According to SevenNet-0 (machine-learned potential), orthorhombic BAl$_{4}$NAs$_{4}$ (space group Imm2) has a heat of formation of -0.1 eV atom⁻¹. At the rigid-ion Morse (force field) level, monoclinic ordered Mg$_{0.5}$Zn$_{0.5}$O (space group C2/m) (biaxially strained by +3% in the (001) plane) shows a total energy per atom referenced to zero strain of 17.49 meV per atom and an avg. in-plane stress (+ = tension) of 9.537 GPa. At the DFT (r2SCAN) level, Ti₂TlN (space group No. 160) shows a heat of formation of -1.1 eV atom⁻¹. At the DFT-PBEsol level, orthorhombic Tl$_{2}$PdF$_{3}$Cl (space group Amm2) shows a lowest zone-center optical phonon frequency (negative if imaginary) of 25.56 1/cm. According to DFT-PBEsol, Au2Ag6Bi (space group Immm) (+2.25% shear strain between [100] and [001]) (remark: doubtful) has an electronic DOS in a window of about ±0.2 eV centered on the Fermi energy of 0.250 states/eV per atom. According to r2SCAN+D3(BJ), orthorhombic MoF$_{6}$ (molybdenum(VI) fluoride) (space group Pnma) (under uniaxial strain of +0.75% in the [001] direction) (remark: doubtful: the pseudopotential, basis or grid may have caused an error) has a lattice constant a of 9.178 Å, a length of lattice vector b of 8.391 Å, a c of 4.911 Å and a density of 3.687 g/cm^3. Experiment gives MoF6 (Pnma) a = 9.387, b = 8.53, c = 4.953 Å (diffraction, on the paper's own axes). Experiment gives unstrained MoF6 (orthorhombic, Pnma) a density of 3.27 g/cm³ (237 K). According to optB88-vdW, Ir2CoPtSi2 (space group P3m1) has a total magnetic moment per atom of 0.2 μ_B/atom. According to DFT (r2SCAN), tetragonal TaMo$_{8}$ (space group I4/mmm) (under 4.5 GPa) has a theoretical band gap of 0.0 eV.